| formula | space group | case | observed | functional | remark | result |
|---|---|---|---|---|---|---|
| Ta4FeS8 | F-43m | - | - | PET-OMat-S (machine-learned potential) | - | minimum optical phonon frequency ω_min at the Γ point (imaginary modes negative) 68.64 cm⁻¹ |
| cubic SrTiO3 | - | - | formation enthalpy -397 kcal/mol, or -3.44 eV/atom (perovskite, 298 K) | SCAN | doubtful: it includes the strain energy of another functional's geometry | enthalpy of formation -3.53 eV per atom |
| ordered In0.5Al0.5B2N3 | P3m1 | - | - | PBEsol | - | volumetric mass density 4.658 g/cm³; average nearest-neighbor distance 1.628 Å; unit-cell edge length a 2.787 Å; c-axis length 14.26 Å; average of the 4 shortest interatomic distances from the B site 1.654 Å |
| tantalum arsenide (TaAs) | I4_1md | - | highest zone-centre phonon 260.9 cm⁻¹ (non-centrosymmetric body-centred tetragonal, single crystal, 300 K, polarized Raman scattering) | LDA | without LO-TO splitting | top zone-centre optical mode 263 cm⁻¹ |
| HfSiO4 | P2 | - | HfSiO4 (amorphous): band gap 6.0 eV | HSE06@PBE | - | computed band gap 6.48 eV |
| ordered Ge0.25Si0.75 | P-4m2 | +3% (100) biaxial strain, out-of-plane dimension fixed | - | PBE | - | strain energy 22.95 meV per atom; mean in-plane stress (negative in compression) 5.410 GPa |
| Hf4S5Se2Te | Cm | - | - | rSCAN | doubtful: it includes the strain energy of another functional's geometry | enthalpy of formation -1.63 eV per atom |
| hexagonal close-packed Ni | - | - | - | PW91 | doubtful | ⟨vF⟩ 2.116 10⁵ m/s |